formula; symmetry; system; observed; method; remark; bulk modulus [GPa]
Li2CGe; P63/mmc; -; -; PBEsol; -; 50
defect chalcopyrite HgIn2Te4; -; -; HgIn2Te4 (defect stannite, I-42m): bulk modulus = 29.9 GPa (single crystal, 77 K, ultrasonic); PBEsol; -; 26
zirconium niobium silicide ZrNbSi2; R-3m; -; -; SevenNet-0 (machine-learned potential); doubtful: it relaxed to a cell whose proportions differ from the given one's by over 8%; 143
La4P3Se; Pm-3m; -; -; PBEsol; -; 80
magnesium oxide (MgO); Fm-3m; -; bulk modulus = 167 GPa (room temperature or extrapolated to static limit); r2SCAN; -; 171
intermetallic NiCuAl; P3m1; -; -; MACE-MPA-0 (machine-learned potential); -; 131
palladium sulfide (PdS); P42/mmc; -; -; PBE; -; 100
zircon-type ZrSiO4; -; P = 20 GPa; ZrSiO4 (zircon, tetragonal, I41/amd): bulk modulus = 227 GPa (single crystal, high-pressure single-crystal XRD); PBEsol; -; 310
CuAu-ordered GaSb0.5As0.5; P-4m2; -; -; PET-OMAD-S (machine-learned potential); -; 53
antifluorite sodium selenide; -; (110)-plane biaxial strain: -2%; -; PBEsol; -; 28
silver bismuth sulfide (AgBiS2); R-3m; -; -; PET-OMAD-S (machine-learned potential); -; 67
B2NP; Amm2; -; -; PBE+D3; -; 158
GaAlN2; P4/mmm; -; -; PBEsol; -; 249
zinc-blende GaSb; F-43m; at 2 GPa; GaSb (4-coordinated, F-43m) at ambient pressure: bulk modulus = 56.1 GPa; PBEsol; -; 62
titanium monosulfide (TiS); P-6m2; -; -; PET-OMAD-S (machine-learned potential); -; 142
rock-salt SnP; Fm-3m; -; -; PBEsol; -; 84
ordered Mg0.5Zn0.5Te; P-4m2; -; -; PBEsol; -; 43
ordered Hg0.5Cd0.5S; P3m1; -; -; PET-MAD-S 1.6 (machine-learned potential); -; 57
cadmium bismuth oxide CdBi2O6; P-31m; -; -; PET-OMat-S (machine-learned potential); -; 89
aluminum hafnium carbide AlHfC2; P-6m2; -; -; PET-OMat-S (machine-learned potential); -; 166
intermetallic TaRuNiAl; P4mm; -; -; MACE-MPA-0 (machine-learned potential); doubtful: it relaxed to a cell whose proportions differ from the given one's by over 8%; 205
W2MoN3; P-6m2; -; -; PBEsol; -; 387
chalcopyrite lithium gallium selenide; -; -; -; PET-OMAD-S (machine-learned potential); -; 37
zincblende beryllium telluride; -; -; bulk modulus = 66.8 GPa; PBEsol; -; 61